Simulation summary

1. tetragonal K2In3 (space group I4/mmm, tetragonal): HSE06 calculated direct band gap 0.71 eV, bandgap calculated with spin–orbit coupling (SOC) 0.49 eV
2. Cs2KTl3F6 (space group C2/m): HSE06 calculated direct band gap 4.61 eV, bandgap calculated with spin–orbit coupling (SOC) 4.39 eV, calculated min. direct gap (incl. SOC) 4.41 eV
3. monoclinic K4IrO4 (space group C2/m, monoclinic): HSE06 calculated direct band gap 2.45 eV
4. monoclinic C4H10CoKN2O7 (space group P2/c, monoclinic): HSE06 calculated direct band gap 5.22 eV, bandgap calculated with spin–orbit coupling (SOC) 5.20 eV
5. Tl2LaPmS4 (space group P2/m): r2SCAN+rVV10 (remark: 4f levels left out) calculated direct band gap 2.08 eV, bandgap calculated with spin–orbit coupling (SOC) 1.91 eV, calculated min. direct gap (incl. SOC) 2.08 eV
6. tetragonal RaSrF4 (space group I41/amd, tetragonal): HSE06 calculated direct band gap 8.38 eV, bandgap calculated with spin–orbit coupling (SOC) 7.89 eV, calculated min. direct gap (incl. SOC) 8.02 eV
7. tetragonal RaSr3Pd2O4F4 (space group P4mm, tetragonal): HSE06 calculated direct band gap 1.70 eV
8. monoclinic PbCdI4 (space group C2/m, monoclinic): HSE06 calculated direct band gap 3.29 eV, bandgap calculated with spin–orbit coupling (SOC) 2.57 eV, calculated min. direct gap (incl. SOC) 2.66 eV
9. CsBiZn2Cl8 (space group R-3): HSE06 calculated direct band gap 4.58 eV, bandgap calculated with spin–orbit coupling (SOC) 3.47 eV, calculated min. direct gap (incl. SOC) 3.47 eV
10. cubic NiInCr4Se8 (space group F-43m, cubic): HSE06 calculated direct band gap 1.02 eV
11. orthorhombic Cs2LiBi (space group Cmcm, orthorhombic): r2SCAN+rVV10 calculated direct band gap 1.01 eV, bandgap calculated with spin–orbit coupling (SOC) 0.68 eV
12. tetragonal dipotassium hexabromoniobate (K2NbBr6) (space group I4/mmm, tetragonal): HSE06 calculated direct band gap 1.24 eV
13. rhombohedral UH2Cl2 (space group R-3m, rhombohedral): HSE06 calculated direct band gap 2.71 eV
14. triclinic KSbSe2 (space group P-1, triclinic): r2SCAN+rVV10 calculated direct band gap 1.72 eV, bandgap calculated with spin–orbit coupling (SOC) 1.60 eV
15. orthorhombic SrGdAuSe3 (space group Cmcm, orthorhombic): HSE06 calculated direct band gap 2.00 eV, bandgap calculated with spin–orbit coupling (SOC) 1.89 eV
16. triclinic CoCm2(SO4)2(TeO3)2 (space group P-1, triclinic): HSE06 calculated direct band gap 4.77 eV, bandgap calculated with spin–orbit coupling (SOC) 4.51 eV
17. monoclinic magnesium dititanate (MgTi2O5) (space group C2/c, monoclinic): r2SCAN calculated direct band gap 3.29 eV; vs observed: MgTi2O5 (alloy, Cmcm): band gap 3.4 eV
18. matlockite-type barium fluoride iodide: HSE06 calculated direct band gap 4.98 eV, bandgap calculated with spin–orbit coupling (SOC) 4.61 eV, calculated min. direct gap (incl. SOC) 4.61 eV
19. monoclinic HgZn2TeO6 (space group C2/c, monoclinic): r2SCAN calculated direct band gap 1.05 eV, bandgap calculated with spin–orbit coupling (SOC) 1.04 eV
20. triclinic LiZnBO3 (space group P-1, triclinic): GW (G0W0 from r2SCAN) calculated direct band gap 6.81 eV, QP renormalization factor Z_VBM 0.80, renormalisation factor Z at the conduction-band minimum 0.85, bandgap calculated with spin–orbit coupling (SOC) 6.72 eV, calculated min. direct gap (incl. SOC) 6.81 eV
21. zinc-blende gallium(III) arsenide (space group F-43m, cubic): GW (G0W0 from r2SCAN) calculated direct band gap 1.45 eV, QP renormalization factor Z_VBM 0.78, renormalisation factor Z at the conduction-band minimum 0.79, bandgap calculated with spin–orbit coupling (SOC) 1.35 eV, calculated min. direct gap (incl. SOC) 1.35 eV; vs observed: band gap 1.43 eV (zincblende), band gap 1.42 eV (sphalerite, 298 K)
22. hexagonal SrIn2N2 (space group P63/mmc, hexagonal): HSE06 calculated direct band gap 1.11 eV, bandgap calculated with spin–orbit coupling (SOC) 1.11 eV
23. BaFe2Nb2(PO4)6 (space group R3): HSE06 calculated direct band gap 4.17 eV
24. rhombohedral Li3Ce3InS8 (space group R-3m, rhombohedral): HSE06 calculated direct band gap 1.26 eV
25. triclinic KAgHF6 (space group P1, triclinic): r2SCAN calculated direct band gap 1.13 eV
26. monoclinic CoCr3(PO4)4 (space group Pm, monoclinic): HSE06 calculated direct band gap 2.25 eV
27. SrAgAlF6 (space group P-31c): HSE06 calculated direct band gap 5.08 eV, bandgap calculated with spin–orbit coupling (SOC) 4.95 eV, calculated min. direct gap (incl. SOC) 4.95 eV
28. EuCO2Cl (space group C2/m): HSE06 calculated direct band gap 1.10 eV
29. monoclinic RbPbAsO4 (space group P21/m, monoclinic): HSE06 calculated direct band gap 4.64 eV, bandgap calculated with spin–orbit coupling (SOC) 4.45 eV, calculated min. direct gap (incl. SOC) 4.45 eV
30. monoclinic Tl2Rh2NpS6 (space group C2/m, monoclinic): HSE06 calculated direct band gap 1.55 eV
31. monoclinic Cs3GeS3 (space group C2/m, monoclinic): HSE06 calculated direct band gap 3.22 eV, bandgap calculated with spin–orbit coupling (SOC) 3.09 eV
32. monoclinic LiNiF4 (space group C2/m, monoclinic): HSE06 calculated direct band gap 3.52 eV